Computed values

Calculations on Ca substituting for Sr (site 1 of 2) in Sr8AsP5 (I-4) (6.25% Ca) with hybrid DFT (HSE06) yield a density of states within about 0.4 eV of the Fermi level of 0.719 states/eV per atom. Calculations on PtHfSi<sub>2</sub> (Pmn2<sub>1</sub>) with MACE-MPA-0 (machine-learned potential) yield a volume of 16 Å³ per atom. Calculations on substitutional phosphorus on the selenium site (P<sub>Se</sub>) (site 1 of 4) in SnVS<sub>2</sub>Se<sub>2</sub> (Pm) (25% P) with DFT (LDA) yield a density of states within about 0.4 eV of the Fermi level of 0.584 states/eV per atom, a spin polarisation near the Fermi level of 52.87 %, a net spin moment of the cell of 2.654 μB and a largest spin moment on one atom of 1.461 μB. Calculations on LaNaRb<sub>2</sub>F<sub>6</sub>(100) surface (I4/m) (9.5 Å film) with hybrid DFT (HSE06) yield a calculated smallest direct gap of 6.436 eV. Calculations on ScFrSe<sub>2</sub> (P6<sub>3</sub>/mmc) with PET-MAD-S 1.6 (machine-learned potential) (remark: without LO-TO splitting) yield a highest zone-center phonon of 280 cm⁻¹. With hybrid DFT (HSE06), we obtain for substitutional lutetium on the yttrium site (Lu<sub>Y</sub>) (6-fold site) in Y<sub>8</sub>CP<sub>3</sub>Se<sub>3</sub> (R-3m) (1 in 16) a density of states within about 0.4 eV of the Fermi level of 0.386 states/eV per atom. With DFT (r2SCAN), we obtain for the (001) surface of SnZnO2 (P-1) (13.3 Å film) an electron affinity of 3.6 eV. Calculations on AlNi<sub>4</sub> (Imma) with PBEsol+SOC yield a density of states within about 0.2 eV of the Fermi level of 1.094 states/eV per atom, a largest spin moment on one atom of 0.158 μB and a largest orbital moment on one atom, in size of 0.011 μB. Calculations on ordered Pt<sub>3</sub>Si<sub>0.25</sub>Ge<sub>0.75</sub> (P-42m) with HSE12s yield a calculated band gap of 0.0 eV. With DFT (r2SCAN), we obtain for a neutral palladium vacancy (V<sub>Pd</sub>) (site 4 of 5) in InPd<sub>14</sub>Mg (P4/mmm) (32-atom cell) a density of states within about 0.4 eV of the Fermi level of 1.086 states/eV per atom. With HSEsol, we obtain for a neutral indium vacancy (V<sub>In</sub>) (site 1 of 2) in GaIn<sub>4</sub>ScN<sub>6</sub> (P3) (36-atom cell) a calculated widest gap near the Fermi level of 1.127 eV, a calculated gap between filled and empty levels of 1.127 eV, a net spin moment of the cell of 3 μB and a largest spin moment on one atom of 0.754 μB. With MACE-MPA-0 (machine-learned potential), we obtain for Cu<sub>2</sub>Au<sub>13</sub> (P-1) a formation energy of 0.0 eV per atom. Calculations on rhombohedral perovskite LAO with MACE-MPA-0 (machine-learned potential) yield a volume of 11 Å³ per atom. As measured, LaAlO3 (R-3c) has a volume of 11.05 Å³/atom (diffraction). With rMS-RPBEl, we obtain for SnInCu<sub>2</sub>(100) surface (Pmmn) (8.1 Å film) a work function of 4.3 eV. With RS-DDH, we obtain for substitutional indium on the vanadium site (In<sub>V</sub>) in LuVO<sub>4</sub> (lutetium orthovanadate) (C2/c) (1 in 4) a calculated widest gap near the Fermi level of 2.370 eV, a calculated gap between filled and empty levels of 2.370 eV, a net spin moment of the cell of 2 μB and a largest spin moment on one atom of 0.715 μB. Experimentally, undoped LuVO4 (I41/amd) has a band gap of 3.8 eV (single crystal). With PBEsol+DMFT, we obtain for a neutral palladium antisite on the lithium site (Pd<sub>Li</sub>) in Pd<sub>2</sub>Li (Fd-3m) (24-atom cell) a largest lasting moment of a d shell in the paramagnet of 0.049 μB and a largest instantaneous moment of a d shell of 0.674 μB.